Simulation summary

| Compound | Space group | System | experiment | Method | Remark | Result |
|---|---|---|---|---|---|---|
| orthorhombic VNbAsP | Imm2 | - | - | PET-OMAD-S (machine-learned potential) | - | volume per atom 15.1 Å3/atom |
| tetragonal Mn2FePdNi4 | P-4m2 | superlattice with 2/2 periodicity | - | GGA-PBEsol | - | crystallographic density Dx 9.049 g/cm³; average nearest-neighbour interatomic distance 2.512 Å; unit-cell edge length a 3.575 Å; c lattice constant 14.56 Å; average distance d_avg from Fe to the 12 nearest atoms 2.524 Å; average distance d_avg from Pd to the 12 nearest atoms 2.563 Å |
| orthorhombic MgZnSe2 | Pca21 | superlattice with 2/2 periodicity | - | BLYP+D3 | - | electron band mass 0.16 m_0 |
| monoclinic ZrCl4 | P2/c | - | - | GLLB-SC | - | electron band mass 2.84 m_0 |
| Sn2SiGeC4 | P3m1 | 2 + 2 superlattice | - | GGA-PBEsol | - | electron band mass 0.34 m_0 |
| hexagonal LaYBr6 | P-6 | - | - | WC | - | calculated E_gap 3.23 eV |
| WSeTe | - | sheet | - | HSE06@PBE | doubtful | EA 3.52 eV |
| ScSbSeTe2 | - | two-dimensional crystal | - | PBE+D3(BJ) | - | heat of formation -0.62 eV atom⁻¹ |
| Sb2Se2Te | - | two-dimensional crystal | - | HSE06 | - | EA 4.58 eV |
| ZrS2 | - | two-dimensional crystal, bilayer, one layer rotated by 180°, S directly above S | - | rev-vdW-DF2 | - | EA 5.62 eV |
| 3R-MoSSe | R3m | - | MoSSe (P3m1): optical gap = 1.78 eV (film, 1 layer, 0 K, photoluminescence of the neutral exciton) | GW (G₀W₀@PBE) | - | calculated E_gap 0.99 eV |
| MnBi2Te4 | - | two-dimensional crystal | - | HSE03 | - | maximum spin magnetic moment on a single atom 4.427 Bohr magnetons |
| GeSb2S4 | - | two-dimensional crystal, bilayer, 180° twist, S on top of Sb | - | MS2 | doubtful | work function 4.91 eV |
| MoSe2 | - | sheet, two layers, turned 180°, Se over Mo | - | PBE+D2 | - | calculated Eg^dir 1.515 eV |
| trigonal In2GaN3 | P3m1 | - | - | B3LYP | - | calculated E_gap 1.39 eV |
| HfWN2 | P-6m2 | - | - | MACE-MPA-0 (machine-learned potential) | - | heat of formation -0.77 eV atom⁻¹ |